First-principles data

Task: estimate the DFT-PBEsol result for MnCo<sub>3</sub> [Pm-3m] (remark: doubtful).
Answer: density of states within about 0.2 eV of the Fermi level 1.886 states/eV per atom and mean Fermi velocity 2.230 10⁵ m/s

Q: What does DFT (r2SCAN) give for GdLaSi<sub>4</sub> [I-4m2]?
A: The density of states within about 0.2 eV of the Fermi level is 0.501 states/eV per atom, the spin polarisation near the Fermi level is -1.75 % and the largest spin moment on one atom is 6.805 μB.

Task: estimate the r2SCAN+D3(BJ) result for AlBN<sub>2</sub> [P3m1].
Answer: calculated band gap 2.1 eV

Q: What does DFT-PBE give for Ba<sub>2</sub>TiSnO<sub>6</sub> [P4mm] (+1% biaxial strain parallel to (001), zero out-of-plane strain)?
A: The mean distance to the nearest neighbour is 2.165 Å, the shortest distance from Ti to its first shell of neighbours is 1.808 Å and the longest distance from Ti to its first shell of neighbours is 2.018 Å.

Task: estimate the DFT (r2SCAN) result for LaTi<sub>3</sub>Si<sub>4</sub> [Pm].
Answer: lattice constant a 5.197 Å, lattice constant b 3.696 Å, lattice constant c 7.429 Å, density 4.597 g/cm³, mean distance to the nearest neighbour 2.537 Å and β of the conventional cell 92.03 °

Q: What does MACE-MPA-0 (machine-learned potential) give for CrTi2TaC4 [Cmmm]?
A: The shear modulus (Hill average) is 195.5 GPa and the Young's modulus (Hill average) is 478.3 GPa.

Q: What does DFT (r2SCAN) give for Hf3Nb2WN6 [Cmmm] (at 20 GPa)?
A: The density of states within about 0.4 eV of the Fermi level is 0.392 states/eV per atom.

Task: estimate the PBE+U result for Ag<sub>2</sub>SnV<sub>3</sub>O<sub>8</sub> [Cc].
Answer: largest spin moment on one atom 1.890 μB

Task: estimate the DFT-PBE result for Ti<sub>4</sub>TeSe<sub>3</sub> [P-6m2].
Answer: volume 18 Å³ per atom

Task: estimate the DFT (r2SCAN) result for NaNbS<sub>2</sub> [P6<sub>3</sub>/mmc].
Answer: volume 18 Å³ per atom
As measured, NaNbS2 (P63/mmc) has a volume of 17.81 Å³/atom (diffraction).

Q: What does PET-MAD-S 1.6 (machine-learned potential) give for BaBiO<sub>2</sub>Cl [Cmcm] (same cell size and shape as PbBiO<sub>2</sub>Cl)?
A: The bulk modulus is 72 GPa.

Q: What does optB86b-vdW give for TiMoN2 [P4/mmm]?
A: The volume is 10 Å³ per atom.

Task: estimate the DFT-PBE result for fcc platinum.
Answer: density of states within about 0.2 eV of the Fermi level 1.878 states/eV per atom, mean Fermi velocity 4.066 10⁵ m/s, shear modulus (Hill average) 56.88 GPa, Young's modulus (Hill average) 158.8 GPa, elastic constant C11 313.1 GPa and elastic constant C12 223.2 GPa
Experimentally, it has a shear modulus of 61 GPa (fcc), a Young's modulus of 168 GPa (isotropic), a C11 of 346.7 GPa (cubic, single crystal) and a C12 of 251 GPa (cubic, single crystal, 298 K).

Q: What does RPBE give for Ni<sub>4</sub>FeRu<sub>3</sub> [R-3m] (P = 5 GPa)?
A: The magnetic moment is 0.6 μB per atom.

Task: estimate the MACE-MPA-0 (machine-learned potential) result for NaLiBi<sub>2</sub>O<sub>6</sub> [R3].
Answer: lowest optical phonon at the zone centre (negative if imaginary) 87.33 cm⁻¹

Task: estimate the DFT-PBEsol result for B2 CoAl [Pm-3m] (+1.5% uniaxial strain along [111]).
Answer: lattice constant a 2.832 Å, density 6.284 g/cm³, mean distance to the nearest neighbour 2.443 Å, shortest distance from Al to its first shell of neighbours 2.443 Å, longest distance from Al to its first shell of neighbours 2.481 Å and mean transverse strain -0.277 %
Experimentally, unstrained CoAl (Pm-3m) has a = 2.86 Å. Experimentally, unstrained CoAl (Pm-3m) has a density of 6.04 g/cm³.